Within r²SCAN, TcP3 in Pnma is found to have an effective mass of electrons of 1.00 m_e.
MgMoO4 in C2/c was studied in r2SCAN+rVV10 shifted to the HSE06 gap, where its b-axis refractive index at 589 nm equals 2.05, its refractive index at 589 nm at 51° to the c axis equals 2.14 and its principal refractive index at 589 nm (11° from a) equals 2.30. Experiment gives MgMoO4 (C2/m) a refractive index of 1.83 (powder, at 589 nm, middle principal value, grain immersion in white light).
Ti$_4$AsSe$_5$ in C2/m was studied in r²SCAN, where its mean atomic volume equals 20.5 Å^3/atom.
Within r²SCAN, Mn$_4$Co$_8$Ga$_3$As in R$\bar{3}$m is found to have a shear modulus G of 103 GPa, a Young modulus of 263 GPa, a Poisson's ratio of 0.28, a crystal density of 8.82 g/cm3, a B of 198 GPa and a Ranganathan–Ostoja-Starzewski anisotropy index of 0.95.
Within r2SCAN+U, BaCeTi$_2$O$_5$ in P4/mmm is found to have a magnetization M of 0.00 μB per atom.
Within r²SCAN, AgZn$_3$(CO$_3$)$_4$ in C2 is found to have a valence-band separation E$_{v1}$ − E$_{v2}$ within the VBM spin channel of 0.02 eV.
Within r2SCAN+rVV10, C$_{24}$H$_{32}$N$_6$NiO$_{12}$ in P$\bar{1}$ is found to have a VBM offset between the two spin channels of 0.34 eV and an energy separation between the spin-up and spin-down conduction band minima of 0.00 eV.
Ti$_3$Ni$_{12}$Al in P4/mmm was studied in r²SCAN, where its density of electronic states at ε$_F$ equals 0.36 per eV per atom.